DFT results

According to r2SCAN meta-GGA, covellite copper(II) sulfide (space group P6_3/mmc, hexagonal) (remark: has imaginary modes; without LO-TO splitting) has a top zone-centre optical mode of 451 cm⁻¹. In experiments on CuS (P63/mmc), the highest zone-centre phonon is 475 cm⁻¹ (film, Raman spectroscopy).
At the r2SCAN meta-GGA level, monoclinic BeP2 (beryllium diphosphide) (space group C2/c, monoclinic) shows a phonon free energy F_ph(50 K) of 74 meV/atom, a phonon free energy F_ph(100 K) of 74 meV/atom, a phonon free energy F_ph(200 K) of 67 meV/atom, a phonon free energy F_ph(298 K) of 55 meV/atom, a phonon free energy F_ph(600 K) of -18 meV/atom and a phonon free energy F_ph(1000 K) of -170 meV/atom.
According to r2SCAN meta-GGA, G-phase Ni16Si7Zr6 has a superconducting Tc (mu* = 0.10) of 0.00 K and a superconducting Tc (mu* = 0.16) of 0.00 K.
At the r2SCAN meta-GGA level, orthorhombic CuNaS3Zr (space group Cmcm, orthorhombic) shows a static relative permittivity of 41.
According to r2SCAN+rVV10, rhombohedral NdSe2Tl (space group R-3m, rhombohedral) (evaluated at temperature T = 300 K) has a 50% quantile of the κ_L-weighted phonon frequency distribution for a 100 nm grain size of 57 cm⁻¹ and a 90% quantile of the κ_L-weighted phonon frequency distribution for a 100 nm grain size of 146 cm⁻¹.
According to HSE06 with spin–orbit coupling, monoclinic BaP3 (space group C2/m, monoclinic) has a ratio of electrical conductivity to relaxation time at 600 K without doping of 0.00012 ×10¹⁸ per Ω m s and a ratio of electrical conductivity to relaxation time at 900 K without doping of 0.0092 ×10¹⁸ per Ω m s.
According to HSE06 with spin–orbit coupling, trigonal Bi2LaLi3 (space group P-3m1, trigonal) has an undoped electrical conductivity over relaxation time along the a axis at 300 K of 11 ×10¹⁸ per Ω m s, an undoped electrical conductivity over relaxation time along the a axis at 600 K of 15 ×10¹⁸ per Ω m s, an undoped electrical conductivity over relaxation time along the a axis at 900 K of 20 ×10¹⁸ per Ω m s, an undoped electrical conductivity over relaxation time along the c axis at 300 K of 13 ×10¹⁸ per Ω m s, an undoped electrical conductivity over relaxation time along the c axis at 600 K of 15 ×10¹⁸ per Ω m s and an undoped electrical conductivity over relaxation time along the c axis at 900 K of 18 ×10¹⁸ per Ω m s.
According to HSE06 with spin–orbit coupling, holes in YF3 (space group P-3c1) has a Seebeck coefficient α for a doping density of 1e+18/cm³ at 900 K of 828 μV K⁻¹, a Seebeck coefficient α for a doping density of 1e+19/cm³ at 900 K of 630 μV K⁻¹, a Seebeck coefficient α for a doping density of 1e+20/cm³ at 900 K of 432 μV K⁻¹ and a Seebeck coefficient α for a doping density of 1e+21/cm³ at 900 K of 240 μV K⁻¹.
According to r2SCAN meta-GGA, orthorhombic CdGaNO (space group Pca2_1, orthorhombic) has a single-crystal elastic constant C44 of 44.6 GPa, a single-crystal elastic constant C55 of 55.3 GPa and a single-crystal elastic constant C66 of 42.8 GPa.
At the r2SCAN meta-GGA level, tetragonal Li2TeO4 (lithium tellurate) (space group P4_122, tetragonal) shows a phonon free energy F_ph(50 K) of 76 meV/atom, a phonon free energy F_ph(100 K) of 75 meV/atom, a phonon free energy F_ph(200 K) of 68 meV/atom, a phonon free energy F_ph(298 K) of 55 meV/atom, a phonon free energy F_ph(600 K) of -19 meV/atom and a phonon free energy F_ph(1000 K) of -172 meV/atom.
According to r2SCAN meta-GGA, hexagonal BaGe4N7Y (space group P6_3mc, hexagonal) (remark: signs depend on the cell's orientation) has an e15 coefficient of -0.04 C/m², an e31 coefficient of -0.21 C/m² and an e33 coefficient of 0.35 C/m².
According to r2SCAN+rVV10, rhombohedral ordered Sr0.5Ca0.5Y2S4 (space group R3m, rhombohedral) has a mean vibrational wavenumber of the Sr sublattice of 130 cm⁻¹, a mean vibrational wavenumber of the Ca sublattice of 186 cm⁻¹, a mean vibrational wavenumber of the Y sublattice of 144 cm⁻¹ and a mean vibrational wavenumber of the S sublattice of 220 cm⁻¹.
At the r2SCAN meta-GGA level, tetragonal In5IrLa (space group P4/mmm, tetragonal) shows a mean vibrational wavenumber of the La sublattice of 118 cm⁻¹, a mean vibrational wavenumber of the Ir sublattice of 105 cm⁻¹ and a mean vibrational wavenumber of the In sublattice of 106 cm⁻¹.
At the r2SCAN meta-GGA level, 2H-SiC (space group P63mc) shows an average volume per atom of 10 Å³/atom. In the lab, it shows a volume of 10.34 Å³/atom (diffraction).
According to r2SCAN+rVV10, tetragonal AgGeMn2Te4 (space group I-42m, tetragonal) (remark: may be too low, without LO-TO splitting) has a largest phonon frequency in the Brillouin zone of 202 cm⁻¹.
According to r2SCAN meta-GGA, orthorhombic ordered PbZr0.2Ti0.8O3 (space group Cmm2, orthorhombic) (remark: signs depend on the cell's orientation) has a r51 (ionic) of 16.8 pm/V, a r42 (ionic) of 15.9 pm/V, a r13 (ionic) of 5.89 pm/V, a r23 (ionic) of 5.85 pm/V and a r33 (ionic) of 3.59 pm/V.
At the r2SCAN with spin–orbit coupling level, Na2MgPb (space group P63/mmc) (remark: The undoped crystal's own electrons and holes change the coefficient by 10 μV/K or more up to 10²⁰ per cm³ at 300 K, up to 10²⁰ at 600 K and up to 10²⁰ at 900 K, and the second set's often at heavier doping and lower temperature too. Those values, of which some even have their sign reversed, hang on the overlap, and on giving electrons and holes the same relaxation time. r2SCAN can close a real gap. HSE06 gives these bands no gap) shows an undoped electrical conductivity over relaxation time along the a axis at 300 K of 25 ×10¹⁸ per Ω m s, an undoped electrical conductivity over relaxation time along the a axis at 600 K of 26 ×10¹⁸ per Ω m s, an undoped electrical conductivity over relaxation time along the a axis at 900 K of 28 ×10¹⁸ per Ω m s, an undoped electrical conductivity over relaxation time along the c axis at 300 K of 5.9 ×10¹⁸ per Ω m s, an undoped electrical conductivity over relaxation time along the c axis at 600 K of 7.0 ×10¹⁸ per Ω m s and an undoped electrical conductivity over relaxation time along the c axis at 900 K of 9.3 ×10¹⁸ per Ω m s.
At the r2SCAN meta-GGA level, monoclinic Ag3SbS3 (silver thioantimonite) (space group P2_1/c, monoclinic) shows a r.m.s. amplitude of vibration of silver parallel to the a axis at 298 K of 0.216 angstrom, a root-mean-square displacement of silver atoms along b at 298 K of 0.170 angstrom, an rms thermal displacement of Ag atoms parallel to c at 298 K of 0.195 angstrom, a r.m.s. amplitude of vibration of antimony parallel to the a axis at 298 K of 0.147 angstrom, a root-mean-square displacement of antimony atoms along b at 298 K of 0.126 angstrom and an rms thermal displacement of Sb atoms parallel to c at 298 K of 0.129 angstrom.
At the r2SCAN meta-GGA level, monoclinic BFKO4P (space group Cc, monoclinic) (evaluated at temperature T = 600 K) shows a median phonon MFP for thermal transport of 1.4 nm, a median group speed of heat-conducting phonon modes of 2.6 km s⁻¹ and a median heat-carrier lifetime of 0.60 ps.
According to r2SCAN meta-GGA, Sr2SnN2 (space group Cmce) (at 300 K) has a median phonon MFP for thermal transport of 38 nm, a median group speed of heat-conducting phonon modes of 2.6 km s⁻¹ and a median heat-carrier lifetime of 14 ps.
At the r2SCAN with spin–orbit coupling level, hole carriers in rhombohedral Bi2CaO6Sn (space group R3, rhombohedral) (remark: The holes are so heavy that they may hop rather than move in bands, which the calculation assumes) shows a Seebeck coefficient α for a doping density of 1e+18/cm³ at 300 K of 791 μV K⁻¹, a Seebeck coefficient α for a doping density of 1e+19/cm³ at 300 K of 593 μV K⁻¹, a Seebeck coefficient α for a doping density of 1e+20/cm³ at 300 K of 394 μV K⁻¹ and a Seebeck coefficient α for a doping density of 1e+21/cm³ at 300 K of 190 μV K⁻¹.
According to r2SCAN with spin–orbit coupling, electron carriers in spinel magnesium indium sulfide has a (PF/τ)_max (300 K) of 8.1 ×10¹⁰ W/(m K² s), a (PF/τ)_max (600 K) of 23 ×10¹⁰ W/(m K² s) and a (PF/τ)_max (900 K) of 42 ×10¹⁰ W/(m K² s).
According to r2SCAN with spin–orbit coupling, electrons in InGaSnO5 (space group P2/m) has a Seebeck coefficient α for a doping density of 1e+18/cm³ at 600 K of -408 μV K⁻¹, a Seebeck coefficient α for a doping density of 1e+19/cm³ at 600 K of -217 μV K⁻¹ and a Seebeck coefficient α for a doping density of 1e+20/cm³ at 600 K of -73 μV K⁻¹.
At the HSE06 with spin–orbit coupling level, hexagonal Ba3PSb2 (space group P-62m, hexagonal) shows a carrier concentration n = p in the undoped material at 300 K of 6.8e+13 per cm³, a carrier concentration n = p in the undoped material at 600 K of 1e+17 per cm³ and a carrier concentration n = p in the undoped material at 900 K of 1.7e+18 per cm³.
According to r2SCAN meta-GGA, Ag2SiS3 (space group Cmc21) has an average volume per atom of 21 Å³/atom.
According to HSE06 with spin–orbit coupling, hole carriers in cubic Mg4N12P6Te (space group I-43m, cubic) has a Seebeck coefficient α for a doping density of 1e+18/cm³ at 600 K of 767 μV K⁻¹, a Seebeck coefficient α for a doping density of 1e+19/cm³ at 600 K of 568 μV K⁻¹, a Seebeck coefficient α for a doping density of 1e+20/cm³ at 600 K of 370 μV K⁻¹ and a Seebeck coefficient α for a doping density of 1e+21/cm³ at 600 K of 174 μV K⁻¹.
According to r2SCAN with spin–orbit coupling, tetragonal ordered Mg0.2Hg0.8Te (space group I-4m2, tetragonal) (remark: The undoped crystal's own electrons and holes change the coefficient by 10 μV/K or more up to 10¹⁹ per cm³ at 300 K, up to 10¹⁹ at 600 K and up to 10²⁰ at 900 K, and the second set's often at heavier doping and lower temperature too. Those values, of which some even have their sign reversed, hang on the gap, and on giving electrons and holes the same relaxation time. r2SCAN usually makes a gap too narrow. HSE06 gives these bands a gap of 0.22 eV) has a ratio of electrical conductivity to relaxation time at 300 K without doping of 0.42 ×10¹⁸ per Ω m s, a ratio of electrical conductivity to relaxation time at 600 K without doping of 1.2 ×10¹⁸ per Ω m s and a ratio of electrical conductivity to relaxation time at 900 K without doping of 2.1 ×10¹⁸ per Ω m s.
At the r2SCAN meta-GGA level, ZnRhF6 (space group P-31c) shows a phonon free energy F_ph(50 K) of 53 meV/atom, a phonon free energy F_ph(100 K) of 50 meV/atom, a phonon free energy F_ph(200 K) of 39 meV/atom, a phonon free energy F_ph(298 K) of 18 meV/atom, a phonon free energy F_ph(600 K) of -84 meV/atom and a phonon free energy F_ph(1000 K) of -276 meV/atom.
At the r2SCAN meta-GGA level, CaSn2O5 (space group Cmcm) shows a ν of the strongest IR band of 478 cm⁻¹, an IR intensity of the most intense mode of 891 km/mol, a total infrared intensity of 5559 km/mol and a highest polar longitudinal optical phonon frequency of 748 cm⁻¹.
At the r2SCAN meta-GGA level, rhombohedral YBO3 (yttrium borate) (space group R-3c, rhombohedral) (evaluated at temperature T = 600 K) shows a cubic anharmonicity of the forces at classical thermal amplitudes as a percentage of the harmonic term of 20, a 100 × τ_4ph⁻¹/τ_total⁻¹ for heat-carrying modes of 16 and a coherence contribution to lattice thermal conductivity in percent of 15.
At the r2SCAN with spin–orbit coupling level, orthorhombic TiP2 (titanium diphosphide) (space group Pnma, orthorhombic) (remark: The undoped crystal's own electrons and holes change the coefficient by 10 μV/K or more up to 10²¹ per cm³ at 300 K, up to 10²¹ at 600 K and up to 10²¹ at 900 K, and the second set's often at heavier doping and lower temperature too. Those values, of which some even have their sign reversed, hang on the overlap, and on giving electrons and holes the same relaxation time. r2SCAN can close a real gap. HSE06 gives these bands no gap) shows an intrinsic c-axis thermopower at 300 K of -16 μV K⁻¹, an intrinsic c-axis thermopower at 600 K of -29 μV K⁻¹ and an intrinsic c-axis thermopower at 900 K of -39 μV K⁻¹.
According to HSE06 with spin–orbit coupling, electron carriers in monoclinic Ba2O3Zn (space group C2/c, monoclinic) has a Seebeck coefficient α for a doping density of 1e+18/cm³ at 900 K of -520 μV K⁻¹, a Seebeck coefficient α for a doping density of 1e+19/cm³ at 900 K of -324 μV K⁻¹ and a Seebeck coefficient α for a doping density of 1e+20/cm³ at 900 K of -145 μV K⁻¹.